First-principles data

- MgLaGe2 [P4/mmm]: DFT (r2SCAN) (remark: without LO-TO splitting) highest Γ-point phonon frequency 212 1/cm
- CsCl-type FeSi, (001) plane strained biaxially by +2%: hybrid DFT (HSE06) (remark: without LO-TO splitting) highest Γ-point phonon frequency 301 1/cm; vs observed: unstrained FeSi (cubic, P213): highest zone-centre phonon = 466 cm⁻¹ (single crystal, 20 K, infrared reflectivity with Kramers-Kronig analysis)
- N [P6_3/mmc]: BEEF-vdW (remark: without LO-TO splitting) highest Γ-point phonon frequency 2429 1/cm; vs observed: N2 (Pa-3): highest zone-centre phonon = 2328 cm⁻¹ (Raman)
- CGe2Si7 [R3m]: DFT (PBEsol) (remark: without LO-TO splitting) highest Γ-point phonon frequency 626 1/cm
- Y4P3Se [I4/mmm]: SevenNet-0 (machine-learned potential) (remark: without LO-TO splitting) highest Γ-point phonon frequency 304 1/cm
- SiO2 [I4/m]: SevenNet-0+D3(BJ) (machine-learned potential) (remark: without LO-TO splitting) highest Γ-point phonon frequency 901 1/cm; vs observed: SiO2 (P42/mnm): highest zone-centre phonon = 966.2 cm⁻¹ (Raman)
- BaLi2AgZn [I4mm]: DFT (r2SCAN) (remark: without LO-TO splitting) highest Γ-point phonon frequency 283 1/cm
- NaZn2AlS4 [I-42m]: hybrid DFT (HSE06) (remark: without LO-TO splitting) highest Γ-point phonon frequency 445 1/cm
- Cd2GeSiAs4 [I-4], at 3 GPa: DFT (r2SCAN) (remark: without LO-TO splitting) highest Γ-point phonon frequency 397 1/cm
- LiCo2GaS4 [I-42m]: DFT (r2SCAN) (remark: without LO-TO splitting) highest Γ-point phonon frequency 406 1/cm
- BaAu2Ga [R-3m]: hybrid DFT (HSE06) (remark: without LO-TO splitting) highest Γ-point phonon frequency 153 1/cm
- Na2BiIO6 [Fm-3m]: DFT (PBEsol) (remark: without LO-TO splitting) highest Γ-point phonon frequency 707 1/cm
- Pt4Au [R-3m]: EAM (force field) (remark: without LO-TO splitting) highest Γ-point phonon frequency 155 1/cm
- NbSi2C3 [I-4m2]: SevenNet-l3i5 (machine-learned potential) (remark: without LO-TO splitting) highest Γ-point phonon frequency 750 1/cm
- Cs2VI3F [Immm], ε_[010] = +1%, uniaxial: DFT (PBEsol) (remark: without LO-TO splitting) highest Γ-point phonon frequency 294 1/cm
- LuTiSn [P4/nmm]: DFT (PBEsol) (remark: without LO-TO splitting) highest Γ-point phonon frequency 245 1/cm
- HgCd4Se5 [I-4]: PET-OMAD-S (machine-learned potential) (remark: without LO-TO splitting) highest Γ-point phonon frequency 189 1/cm
- ordered ZnS0.5Te0.5 [R3m], [0001], [1-100] shear strain component = +5.4%: DFT (PBEsol) (remark: without LO-TO splitting) highest Γ-point phonon frequency 322 1/cm
- perovskite SrFeO3, +3% biaxial strain parallel to (110), zero out-of-plane strain: hybrid DFT (HSE06) (remark: without LO-TO splitting) highest Γ-point phonon frequency 492 1/cm; vs observed: unstrained SrFeO3 (cubic perovskite, Pm-3m): highest zone-centre phonon = 559 cm⁻¹ (300 K, far-infrared ellipsometry)
- Ti3MoSi2 [Fmm2], +2% uniaxial strain along [010]: DFT (PBEsol) (remark: without LO-TO splitting) highest Γ-point phonon frequency 469 1/cm
- α-KrF2 [I4/mmm], at 6 GPa: SevenNet-0+D3(BJ) (machine-learned potential) (remark: without LO-TO splitting) highest Γ-point phonon frequency 480 1/cm
- VRhZn [P4/nmm], (001) plane strained biaxially by -3%: vdW-DF3-opt2 (remark: without LO-TO splitting) highest Γ-point phonon frequency 345 1/cm
- Co2FeSi [Fm-3m]: hybrid DFT (HSE06) (remark: without LO-TO splitting) highest Γ-point phonon frequency 323 1/cm
- alpha-Li2O, ε_[001] = +4.5%, uniaxial: BEEF-vdW (remark: without LO-TO splitting) highest Γ-point phonon frequency 528 1/cm; vs observed: unstrained Li2O (antifluorite, Fm-3m): highest zone-centre phonon = 520 cm⁻¹ (powder, Raman spectroscopy)